Calculated properties

* trigonal Mn2TiO6 (P-31m): r2SCAN+U ρ 4.92 g/cm3, ΔE vs. competing phases 27 meV per atom
* NaMnO2 (Pmmn): r2SCAN+U shear modulus μ 71 GPa, elastic modulus 173 GPa
* orthorhombic CeNi4Ga (Cmmm): r2SCAN meta-GGA V/N 14.0 Å^3/atom
* monoclinic K2Pb2Se3(021) slab (C2/c): r2SCAN+rVV10 γ_surf 0.37 J m⁻²
* monoclinic BiRuTe (P21/c): r2SCAN meta-GGA ρ 10.27 g/cm3, ΔE vs. competing phases -18 meV per atom, cohesive energy 3.83 eV atom⁻¹
* tetragonal Fe5GaAl4 (P4/mmm): r2SCAN meta-GGA maximum local moment m_max 2.53 Bohr magnetons, μ_0M 0.00 T, abs(P(E_F)) 0.00 %, E(lowest non-FM order) − E(FM) -119 meV per magnetic atom
* monoclinic V3Si2O8(10-2) slab (P21/c): r2SCAN meta-GGA γ_surf 1.04 J m⁻²
* brucite MDH: HSE06 hybrid DFT calculated minimum direct band gap 6.23 eV
* tetragonal Mg2VF6 (P42/mnm): r2SCAN+U ρ 3.46 g/cm3, ΔE vs. competing phases 4 meV per atom
* rock-salt hafnium(IV) carbide (Fm-3m): r2SCAN meta-GGA ΔH_f -1.10 eV atom⁻¹; vs experiment: formation enthalpy = -52.3 kcal/mol (298 K)
* monoclinic VSbO5 (C2/c): r2SCAN+U ΔH_f -1.94 eV atom⁻¹
* hexagonal Ta2Ni3Ga(0001) slab (P63/mmc): r2SCAN meta-GGA γ_surf 2.27 J m⁻²
* half-Heusler TiPtGe: r2SCAN meta-GGA ρ 9.97 g/cm3, ΔE vs. competing phases -235 meV per atom, cohesive energy 5.71 eV atom⁻¹
* monoclinic FeTi2O2(PO4)2 (P21/c): r2SCAN+U V/N 11.7 Å^3/atom
* hexagonal MoN (molybdenum mononitride) (P63/mmc): r2SCAN meta-GGA shear modulus μ 225 GPa, elastic modulus 562 GPa; vs experiment: MoN (P63mc): shear modulus = 190 GPa (ultrasonic sound velocities)
* Heusler ScCu2In (Fm-3m): r2SCAN+rVV10 V/N 15.9 Å^3/atom; vs experiment: volume = 16.09 Å³/atom (diffraction)